Mg2PbSe2S [C2/m, no. 12] by MACE-MPA-0+D3(BJ) (machine-learned potential) => maximum phonon frequency at Γ (simulation cell) 313.6 cm-1, E_mix (ref. Mg2PbS3 and Mg2PbSe3, both P-3m1) 2.952 meV per atom
Pt2Si2SO5 [Cm, no. 8] by r²SCAN+rVV10 => maximum phonon frequency at Γ (simulation cell) 899.4 cm-1
AgCuZnSiTeSe3 [P1, no. 1] by HSE => maximum phonon frequency at Γ (simulation cell) 391.1 cm-1, E_mix (ref. AgCuZnSiSe4 and AgCuZnSiTe4, both I-4) 11.02 meV per atom
CaCoOS [Cmc2_1, no. 36], +1.5% shear deformation between [010] and [100] by HSE => maximum phonon frequency at Γ (simulation cell) 654.2 cm-1, maximum site-projected spin moment 2.444 μB, elastic strain energy 0.457 meV per atom, tangential stress 0.575 GPa [observed: unstrained CaCoOS (P63mc): ordered moment = 2.72 μB (for Co, 8 K, neutron powder diffraction)]